| Crystal | Symmetry | System | Functional | Remark | Calculated energy band gap [eV] | experimental value |
|---|---|---|---|---|---|---|
| PbCdSn2Sb4 | I-4 | -0.8% biaxial strain parallel to (001) | HSE06 | - | 0.00 | - |
| BaGe2Te3 | P-3m1 | - | DD-RSH-CAM | - | 1.39 | - |
| Cs2SeCl4Br2 | I4/mmm | - | HISS | - | 3.29 | - |
| NbRu3 | I4/mmm | with the lattice vectors of NbAl3 | MS-B86bl | - | 0.00 | unstrained NbRu3 (phase not stated): band gap 0 eV (a metal, no gap) |
| Al4S4TeSe | Imm2 | - | HSE06 | - | 3.49 | - |
| Ga6NP4As | R3 | - | LC-ωPBE | - | 5.88 | - |
| Ir4As4Te3Se | R3 | - | evGW0@r2SCAN | - | 1.30 | - |
| CaCoRuGe2 | I-4m2 | - | HSE06 | - | 0.00 | - |
| CsMg4PAs2 | P4/mmm | +1% biaxial strain in the (100) plane | PBEsol | - | 1.23 | - |
| YNbO4 | I4_1/amd | - | r2SCAN | - | 4.58 | YNbO4 (C2/c): optical gap 4.4 eV (at an unstated temperature, from Tauc plots of transmittance, on a single crystal) |
| CsNa2CeCl6 | R3 | - | HSE06 | - | 4.86 | - |
| NbS2 | P4_2/mnm | under an applied pressure of 2.5 GPa | PBEsol+DMFT | - | 0.00 | NbS2 (phase not stated) at ambient pressure: band gap 0 eV (a metal, no gap) |
| V3Al4 | Immm | - | PBEsol+DMFT | - | 0.00 | - |
| Ti2V2Pt | I4/mmm | - | r2SCAN | - | 0.00 | - |
| InGa5Sb6 | P-4m2 | - | HSEsol | - | 0.52 | - |
| K2TeSOF4 | Cm | - | DD-RSH-CAM+SOC | - | 6.22 | - |
| ZrHfGeS6 | P3m1 | - | revM06 | - | 2.66 | - |
| CaLaLuZn | I4/mmm | - | BEEF-vdW | - | 0.00 | - |
| LaSeO3Cl | P2_1/m | - | r2SCAN+D4 | - | 5.15 | - |
| BaCu2P4 | Fddd | - | AM05 | doubtful: the gap is so narrow that the bands may be crossed or inverted | 0.13 | - |
| hexagonal MoTe2 | - | uniaxial [0001] strain of +1% | DD-r2SCANH | - | 1.19 | unstrained MoTe2 (2H, P63/mmc): band gap 0.88 eV (300 K, infrared measurement at ambient conditions) |
| Sn3GeO8 | P-4m2 | under an applied pressure of 2.5 GPa | HSE12s | - | 3.65 | - |
| PdV2O6 | C2/m | - | r2SCAN | - | 1.57 | - |
| Cd2SnO4 | Pbam | under +1.2% shear between [001] and [010] | B1WC | - | 1.86 | - |
| CeAg2Cd | Fm-3m | - | r2SCAN | - | 0.00 | - |
| NaHClBr | Cm | - | PBEsol | - | 4.60 | - |
| FeB-type TiSi | Pnma | - | HSE06 | - | 0.00 | band gap 0 eV (metallic, no gap) |
| Hf2S3 | R-3m | - | HSE06 | - | 0.00 | - |
| Sc3Se2S | Cmcm | - | WC | - | 0.00 | - |
| W2Se3Te | P3m1 | +1.5% biaxial strain in the (0001) plane | M06-SX | - | 1.09 | - |
| ScCo2In | Cmmm | - | HSE06 | - | 0.00 | - |
| Sr4Au4As3P | Imm2 | -1% biaxial strain in the (001) plane | MS-B86bl | - | 0.30 | - |